{"compound": "2H-WTe2", "space_group": "P63/mmc, no. 194", "method": "HSE06", "computed band gap Eg [eV]": 1.41, "measured": "WTe2 (6-layer polytype, Pmn21): band gap 0.03 eV (film, doped, 2 layers, 10 K, ARPES)"}
{"compound": "calcite-type GaBO3", "space_group": "R-3c, no. 167", "method": "r2SCAN, of the electrons alone, at long wavelengths", "birefringence magnitude": 0.093, "optical refractive index": 1.860}
{"compound": "Bi2OF4", "space_group": "P21/m", "method": "r2SCAN+rVV10", "total magnetic moment per atom [μB/atom]": 0.00}
{"compound": "D03 WTa3(111) surface", "method": "r²SCAN", "E_surf [J/m²]": 3.16}
{"compound": "Ir3Ru2Mg", "space_group": "P4mm, no. 99", "method": "r²SCAN", "volume [Å3/atom]": 14.3}
{"compound": "Pb6TeO6F6", "space_group": "R-3, no. 148", "method": "r²SCAN", "total magnetic moment per atom [μB/atom]": 0.00}
{"compound": "WV4B2P2", "space_group": "Cmce, no. 64", "method": "PBEsol", "total magnetic moment per atom [μB/atom]": 0.00}
{"compound": "ordered CdSe1.5S0.5", "space_group": "Pc, no. 7", "method": "perturbation theory (r2SCAN)", "electronic relative permittivity εel provided to AMSET": 8.3}